Simulation summary

When cubic perovskite PbTiO3 (same cell size and shape as BaTiO3) is calculated with PBEsol, the Poisson's ratio (Voigt–Reuss–Hill average) is 0.265, the longitudinal wave speed cL in a polycrystal is 5.781 km/s, the polycrystalline shear wave velocity is 3.268 km/s and the ΘD (elastic) is 464.4 K. As measured, unstrained PbTiO3 (tetragonal perovskite, P4mm) has a Poisson's ratio of 0.2. As measured, unstrained PbTiO3 (P4mm) has a Debye temperature of 337 K (polycrystal, calorimetric, specific heat).

We ran bond-order (force field) on ordered Cd0.8Zn0.2Te (Imm2, no. 44) (ε_biax = -1% in the (001) plane) and found that its V/N is 32.3 Å³ per atom.

We ran r2SCAN+SOC on TaN (P6_3/mmc, no. 194) and found that its V/N is 10.6 Å³ per atom. Measurements on TaN (P63/mmc) find a volume of 9.89 Å³/atom (diffraction).

When HfTi5Si6 (Pmmm, no. 47) (under 20 GPa) is calculated with PBE, the computed band gap is 0.00 eV.

When ZnSn2GeO4 (Cm, no. 8) is calculated with rev-vdW-DF2, the lattice parameter along the a axis is 4.989 angstrom, the unit cell dimension b is 4.518 angstrom, the c is 10.98 angstrom, the calculated density is 5.999 g cm⁻³, the average nearest-neighbor distance ⟨dNN⟩ is 2.020 angstrom and the conventional unit cell angle β is 100.5 deg.

When ordered In0.5Ga1.5O3 (R3, no. 146) (ε_biax = -1.6% in the (0001) plane) is calculated with PET-OMAD-S (machine-learned potential), the ΔE vs. the undeformed cell is 7.048 meV per atom and the average in-plane stress (tensile positive) is -6.716 GPa.

We ran r2SCAN on Al4GeO8 (C2/m, no. 12) and found that its mean first-shell distance at the Al site is 1.857 angstrom.

We ran PBE+D3(BJ) on a 2D sheet of InGaSSe (+3% equibiaxial in-plane strain) and found that its computed direct band gap is 1.333 eV.

When Y2InGaO6 (P-6m2, no. 187) is calculated with r2SCAN, the computed band gap is 2.88 eV.

We ran HSE06@PBE on In2GaYN4 (Pm, no. 6) (-1% [001] uniaxial strain) and found that its computed band gap is 1.68 eV.

When MnFe2Ni9 (Cmmm) (-1.5% biaxial strain in the (001) plane, other dimensions held) is calculated with PBEsol, the total magnetic moment per atom is 1.18 μB/atom.

We ran PBEsol on ordered Zr0.5Ti0.5N (P4/mmm, no. 123) and found that its lattice parameter along the a axis is 3.115 angstrom, its c is 4.395 angstrom, its calculated density is 6.505 g cm⁻³ and its average nearest-neighbor distance ⟨dNN⟩ is 2.198 angstrom.

When LiAgCl2 (P4/mmm, no. 123) is calculated with PBE, the electron band mass is 0.31 m₀.

When LaSnAlTiO6 (F-43m, no. 216) (-3.6% [001] uniaxial strain) is calculated with TPSS, the reciprocal of the direction-averaged inverse hole effective mass is 0.528 m₀, the ΔE vs. the undeformed cell is 12.92 meV per atom and the uniaxial normal stress (compression negative) is -10.09 GPa.

We ran SevenNet-l3i5 (machine-learned potential) on NbMoCN (Pmm2) and found that its V/N is 10.8 Å³ per atom.

When NiAs3 (Im-3) (on the lattice of NiP3) is calculated with PBEsol, the mean density of states in a window of roughly ±0.4 eV centred on EF is 0.422 states/eV per atom.